First-principles data

formula, space group, system, method, remark, result, experiment
trigonal NaRhS₂, P3̄m1, under uniaxial strain of +1% in the [112̄0] direction, DFT-PBEsol, -, volume 17.6 Å³/atom, -
rhombohedral Pb₃ZnSe₃Te, R3m, -, DFT-PBEsol, -, elastic constant C11 60.57 GPa; elastic constant C12 59.67 GPa; elastic constant C13 45.36 GPa; elastic constant C33 80.41 GPa; elastic constant C44 25.23 GPa, -
rock-salt TaC, -, "[001], [110] shear strain component = +0.75%", DFT (r2SCAN), -, calculated band gap 0.00 eV, -
orthorhombic TaNb, Cmmm, -, hybrid DFT (HSE06), -, density of states within about 0.2 eV of the Fermi level 1.088 states/eV per atom; mean Fermi velocity 6.758 10⁵ m/s, -
TaMoSe2Te2, P3m1, -0.8% biaxial strain in the (0001) plane, DFT (r2SCAN), -, density of states within about 0.2 eV of the Fermi level 0.466 states/eV per atom, -
trigonal MgCd₃S₃Se, P3m1, under an applied pressure of 1 GPa, r²SCAN+D4, -, calculated band gap 1.59 eV, -
CaPbHf2O6, Imm2, "+3% biaxial strain in the (100) plane, other dimensions held", DFT-PBEsol, -, calculated band gap 3.20 eV, -
rhombohedral KScSe₂, R3̄m, -, DFT-PBEsol, -, energy of formation -1.63 eV/atom, -
tetragonal AgNiZn₂, P4/mmm, at the lattice parameters of RhNiZn₂, DFT-PBEsol, without LO-TO splitting, top optical phonon 277 cm-1, -
TiMoPtNi, Pmmm, on the lattice of VMoPtNi, hybrid DFT (HSE06), -, net moment 0.07 μB/atom, -
monoclinic Ta₂W₂Ti, C2/m, -, DFT-PBEsol, -, volume 16.5 Å³/atom, -
CdHg3Te4, Amm2, +3.6% shear strain between [001] and [100], DFT (r2SCAN), -, energy relative to the unstrained cell 2.683 meV/atom; shear stress 0.698 GPa, -
orthorhombic SnO, Pmn2₁, "[100], [001] shear strain component = +1.2%", rev-vdW-DF2, doubtful: it relaxed to a cell whose proportions differ from the given one's by over 8%, calculated band gap 1.52 eV, unstrained SnO (P4/nmm): band gap = 0.7 eV
orthorhombic W₂TaMo₃, Cmm2, -, r²SCAN+SOC, -, energy of formation -0.04 eV/atom, -
orthorhombic HfO₂, Pmn2₁, "[100], [010] shear strain component = +3.38%", DFT (LDA), -, calculated band gap 3.60 eV, unstrained HfO2 (phase not stated): band gap = 5.8 eV (approximate value)
trigonal HfZr₂S₂Se₄, P3m1, +1.5% (0001) biaxial strain, r²SCAN+D3(BJ), -, strain normal to the (0001) plane -0.703 %, -
Ba2SrSO6, Fm-3m, -, r²SCAN+D3(BJ)-ATM, -, static permittivity 15.0, -
monoclinic Ba₂LaTaO₆, C2/m, "-3% (001) biaxial strain, out-of-plane dimension fixed", GW (G0W0 from HSE06), -, calculated band gap 5.54 eV, -
monoclinic CdHgZn₂S₄, Cm, under an applied pressure of 4 GPa, DFT-PBEsol, -, volume 20.8 Å³/atom, -
tetragonal Y₂NiGa, P4/mmm, -, DFT (r2SCAN), -, "resistivity times mean free path, ρλ (along c) 27.46 10⁻¹⁶ Ω m²", -
Ti5Ge, Cmmm, -, r²SCAN+SOC, -, energy of formation -0.28 eV/atom, -
B1 BaTe, -, under an applied pressure of 0.5 GPa, BLYP, -, mean electron mass 0.37 m_e, -
rhombohedral Ga₂AlB₂N₅, R3m, -, DFT (r2SCAN), -, lowest optical phonon at the zone centre (negative if imaginary) 102.7 cm⁻¹, -
monoclinic Li₂Ba₂ZrS₅, C2/m, -1% (001) biaxial strain, GW (G0W0 from r²SCAN), -, calculated smallest direct gap 2.705 eV, -
monoclinic Ba₂Ca₄SeS₅, C2/m, -, DFT (r2SCAN), -, mean electronic relative permittivity 4.614; long-wavelength refractive index (mean over directions) 2.148, -
Hf2NbIrO8, Cmm2, -, HLE17, -, calculated smallest direct gap 1.003 eV, -
cubic ZrFe₄Au, F4̄3m, -, hybrid DFT (HSE06), -, net moment 1.69 μB/atom, -
trigonal ZrMoSe₃Te, P3m1, -, r²SCAN+rVV10, without LO-TO splitting, top optical phonon 286 cm-1, -
orthorhombic Ba₃SSe₂, Immm, -, PET-OMat-S (machine-learned potential), without LO-TO splitting, top optical phonon 172 cm-1, -
cubic Ca₂PtPd, Fm3̄m, -, DFT (r2SCAN), -, density of states within about 0.2 eV of the Fermi level 0.223 states/eV per atom; mean Fermi velocity 5.692 10⁵ m/s, -
Na2Ga2OSe3, C2, -, DFT-PBEsol, -, energy of formation -1.07 eV/atom, -
monoclinic Cu₂Al₂S₃Te, C2, +0.75% (100) biaxial strain, DFT (r2SCAN), -, lattice constant a 12.00 Å; lattice constant b 5.518 Å; lattice constant c 5.528 Å; density 4.102 g/cm³; mean distance to the nearest neighbour 2.326 Å; shortest distance from S to its first shell of neighbours 2.278 Å, -